Compound & Space group & Case & experimental value & Method & Remark & Volume [Å³/atom] \\
\hline
ordered Ga0.5Al0.5P0.25As0.75 & P3m1 & - & - & r2SCAN meta-GGA & - & 22.2 \\
Ag7LuO12 & Im-3 & - & - & SevenNet-l3i5 (machine-learned potential) & - & 12.5 \\
ordered HgBeSe0.5Te1.5 & P3m1 & - & - & DFT (PBEsol) & - & 26.7 \\
perovskite InLaO3 & - & -1.2% biaxial strain parallel to (001) & unstrained InLaO3 (Pnma): volume = 13.97 Å³/atom (295 K, diffraction) & DFT (PBEsol) & - & 13.8 \\
TaYGe & I4/mmm & - & - & r2SCAN meta-GGA & - & 21.1 \\
C46H44N6S2 & P-1 & - & - & r²SCAN+D3(BJ) & - & 9.5 \\
BSe & R-3m & - & - & DFT-LDA & - & 15.5 \\
Ti3Cu5 & P4/mmm & - & - & EAM (force field) & doubtful: it relaxed to a cell whose proportions differ from the given one's by over 8% & 14.1 \\